Simulation summary

C1 Mn6 Mo6 [#227] | PBE | largest spin moment on one atom 0.690 μB
F1 Ga1 Mn1 O5 Sr2 [#47], +3% shear deformation between [100] and [001] | PBE (remark: not the ground state) | largest spin moment on one atom 2.577 μB
Fe1 Ge4 La1 Ni8 [#42] | PBE | largest spin moment on one atom 1.930 μB
As2 Lu1 Mn4 [#136] | PBE | largest spin moment on one atom 1.600 μB
Gd1 In4 Ir1 [#11] | PBE+U | largest spin moment on one atom 6.930 μB
Cs3CoBr5 [I4/mcm], -1% biaxial strain in the (001) plane | LDA | largest spin moment on one atom 2.394 μB | energy relative to the unstrained cell 0.456 meV/atom | mean in-plane stress, positive in tension -0.221 GPa
Cr4 F13 Na1 [#82] | PBE+U | largest spin moment on one atom 2.900 μB
Li3YV4O12 [P1] | r²SCAN | largest spin moment on one atom 0.910 μB
Os2FeO6 [P21/c] | PBE+U | largest spin moment on one atom 4.250 μB
Cr1 O6 W1 [#123], ε<sub>biax</sub> = -2% in the (001) plane | PBE (remark: doubtful) | largest spin moment on one atom 0.105 μB | energy relative to the unstrained cell 19.70 meV/atom
ferrous fluoride (FeF<sub>2</sub>) [#136] | WC | largest spin moment on one atom 3.485 μB [expt.: ordered moment 4.05 μB (for Fe, at a low temperature)]
Sr2HfMnO6 [P4/mmm], at 20 GPa | PBEsol (remark: not the ground state) | largest spin moment on one atom 2.583 μB
Co1 F7 Li4 [#216], ε<sub>biax</sub> = +1.5% in the (001) plane | PBE (remark: doubtful) | largest spin moment on one atom 3.133 μB
Mn1 O8 Sn1 Ta2 [#12], biaxially strained by +2.4% in the (100) plane, cell otherwise fixed | PBE | largest spin moment on one atom 4.840 μB | energy relative to the unstrained cell 7.072 meV/atom | mean in-plane stress, positive in tension 2.989 GPa
Ag7 Co2 O6 Rb1 [#12] | r²SCAN | largest spin moment on one atom 2.490 μB
MnPSe3 [C2] | PBE+D2 | largest spin moment on one atom 2.394 μB [expt.: MnPSe3 (R-3): ordered moment 4.74 μB (for Mn, 4.2 K, neutron powder diffraction)]
cubic potassium hexabromorhenate(IV) | TASK (remark: not the ground state) | largest spin moment on one atom 2.542 μB
wolframite nickel(II) tungstate, -3.6% strain along [001], no Poisson relaxation | mBJ | largest spin moment on one atom 1.781 μB [expt.: unstrained NiWO4 (P2/c): ordered moment 2.25 μB (single crystal, for Ni, single-crystal neutron diffraction)]
CuMn2AsSe4 [Cm], -1% biaxial strain in the (001) plane | PBEsol | largest spin moment on one atom 3.873 μB | energy relative to the unstrained cell 0.950 meV/atom | mean in-plane stress, positive in tension -0.618 GPa
Eu2Pt2NiC6 [Cmmm] | PBE+U | largest spin moment on one atom 6.660 μB
C1 Cr10 Ga3 Gd1 [#42] | PBE+U | largest spin moment on one atom 6.910 μB
F9 K1 Mn3 Rb2 [#194] | r²SCAN | largest spin moment on one atom 4.590 μB
Al1 Cr4 Cu1 S8 [#216], ε<sub>biax</sub> = +2% in the (111) plane | HSE06 | largest spin moment on one atom 3.105 μB [expt.: unstrained Al1 Cr4 Cu1 S8 (F-43m): ordered moment 2.2 μB (for Cr, 2 K, powder neutron diffraction)]
Fe1 K3 O7 Si2 [#194] | r²SCAN | largest spin moment on one atom 4.220 μB